Calculated properties

Within r2SCAN+rVV10, tetragonal Ge3 Nb1 Si3 W2 (I4mm) ((100) plane strained biaxially by -1%) is found to have a density of states within about 0.2 eV of the Fermi level of 0.230 states/eV per atom.
Within PBE, ScAlN2 (R-3m) (remark: doubtful: it includes the strain energy of another functional's geometry) is found to have an energy relative to the P4/mmm order of -102.5 meV/atom.
orthorhombic Al5 Ni1 (Immm) (P = 1.5 GPa) was studied in PBEsol, where its volume equals 15.0 Å³ per atom.
tetragonal Ru1 Tl3 (P42/mnm) was studied in r²SCAN, where its volume equals 24.4 Å³ per atom.
orthorhombic Ti1 W1 (Cmmm) ((001) plane strained biaxially by +1%) was studied in PBEsol, where its lowest optical phonon at the zone centre (negative if imaginary) equals 152.9 cm⁻¹.
Within PBEsol, AgHf2Sb3 (P-4m2) is found to have a lowest optical phonon at the zone centre (negative if imaginary) of 58.12 cm⁻¹.
rhombohedral Al2 Ga1 In1 O6 (R3) was studied in SevenNet-l3i5+D3(BJ) (machine-learned potential) (remark: without LO-TO splitting), where its top optical phonon equals 690 cm⁻¹.
Within r²SCAN, orthorhombic Al3 As2 B1 Sb2 (Pmm2) (remark: doubtful: the gap is so narrow that the bands may be crossed or inverted) is found to have a calculated band gap of 0.11 eV.
Within r²SCAN, tetragonal Ca1 Eu1 (P4/mmm) (remark: not the ground state) is found to have a net moment of 4.02 μB per atom.
Within HSE06, an ultrathin sheet of S8 Sn3 Zr1 is found to have a calculated band gap of 1.63 eV.
TiNiCuAl (P4mm) was studied in EAM (force field) (remark: doubtful: it relaxed to a cell whose proportions differ from the given one's by over 8%), where its lowest optical phonon at the zone centre (negative if imaginary) equals 121.8 cm⁻¹.
trigonal Al3 O6 Sc1 (P-3m1) (-3% biaxial (0001) strain at constant perpendicular cell length) was studied in PBEsol, where its energy relative to the unstrained cell equals 32.40 meV/atom and its mean in-plane stress, positive in tension equals -18.55 GPa.
When TiO2 (I41/amd) is measured, the volume is 11.36 Å³/atom (diffraction). Within SevenNet-0 (machine-learned potential), anatase TiO2 (I41/amd) is found to have a volume of 11.7 Å³ per atom.
Within r²SCAN, orthorhombic La1 N1 Se2 Ti1 (I212121) (remark: doubtful) is found to have a density of states within about 0.2 eV of the Fermi level of 0.176 states/eV per atom.
Within PBEsol, cubic ordered Sn0.5Si0.5O2 (F-43m) is found to have a volume of 22.4 Å³ per atom.
Within GFN1-xTB (tight binding), monoclinic Ge6 Si5 Sn1 (Cm) ([100] axis strained uniaxially by -2.4%) is found to have an energy relative to the unstrained cell of 4.757 meV/atom and a uniaxial stress, positive in tension of -2.679 GPa.
rhombohedral O6 Pt3 Te1 (R3) was studied in PBEsol, where its density equals 10.34 g/cm³, its mean distance to the nearest neighbour equals 2.026 Å, its lattice constant a equals 5.094 Å, its lattice constant c equals 17.34 Å and its mean distance from the Pt site to its 6 nearest neighbours equals 2.199 Å.
alpha-gallium ([010] axis strained uniaxially by +2.4%) was studied in r²SCAN, where its density of states within about 0.2 eV of the Fermi level equals 0.179 states/eV per atom.
Within PBE, tetragonal ordered AlP0.5As0.5 (P-4m2) is found to have a static permittivity of 11.0.
Within LDA, Fe3Ir4Ni2Si3 (P-3m1) (remark: doubtful: the average over energy may be far from the value at the Fermi level itself, and can even change the other way) is found to have a density of states within about 0.4 eV of the Fermi level of 0.888 states/eV per atom.
Experiment gives Zn (P63/mmc) a density of 7.133 g/cm³ (hexagonal, 293 K) and a = 2.665, c = 4.947 Å (293 K). hcp zinc (P63/mmc) was studied in PBEsol, where its density equals 7.684 g/cm³, its mean distance to the nearest neighbour equals 2.619 Å, its lattice constant a equals 2.619 Å, its lattice constant c equals 4.757 Å and its mean distance from the Zn site to its 12 nearest neighbours equals 2.719 Å.
tetragonal Hf1 O8 Ti1 Zr2 (I-42m) ((110) plane strained biaxially by -1%) was studied in PBEsol, where its strain normal to the (110) plane equals 1.377 %.
Within PBE, orthorhombic Ca1 O4 Ti2 (Cmcm) (uniaxial strain ∥ [010]: +1.6%, transverse dimensions constant) is found to have a mean distance to the nearest neighbour of 2.068 Å, a shortest distance from Ti to its first shell of neighbours of 1.979 Å and a longest distance from Ti to its first shell of neighbours of 2.136 Å.
Within LDA, tetragonal Cd1 H2 Li1 (P4/mmm) (P = 10 GPa) is found to have a density of states within about 0.2 eV of the Fermi level of 0.143 states/eV per atom.
tetragonal Fe4 Ge7 Hf4 (I4/mmm) was studied in PBE, where its largest spin moment on one atom equals 1.340 μB.
AlInO3 (R32) was studied in SevenNet-0 (machine-learned potential), where its bulk modulus equals 179 GPa.
monoclinic ordered W0.8Mo0.2 (C2/m) ((100) plane strained biaxially by +0.8%) was studied in PBEsol, where its volume equals 15.8 Å³ per atom.
Within PBE, MgAgInSn (F-43m) (on the lattice of MgAgHgSn) is found to have a calculated band gap of 0.00 eV.
Within PBE+D3(BJ), TaMoSe4 (P-3m1) (+1.5% biaxial strain in the (0001) plane, other dimensions held) is found to have a mean distance to the nearest neighbour of 2.573 Å, a shortest distance from Se to its first shell of neighbours of 2.554 Å and a longest distance from Se to its first shell of neighbours of 2.593 Å.
In the lab, unstrained SiC (R3m) shows a volume of 10.33 Å³/atom (diffraction). Within PBEsol, 18H-silicon carbide (P3m1) ((11-20) plane strained biaxially by -2%) is found to have a volume of 10.0 Å³ per atom.
MnPd2Al (Fm-3m) (on the lattice of MnCu2Al) was studied in PET-OMat-S (machine-learned potential), where its lowest optical phonon at the zone centre (negative if imaginary) equals 161.1 cm⁻¹.
SiO2 (Ama2) (-1% biaxial strain in the (100) plane) was studied in PBEsol, where its energy relative to the unstrained cell equals 0.906 meV/atom and its mean in-plane stress, positive in tension equals -0.578 GPa.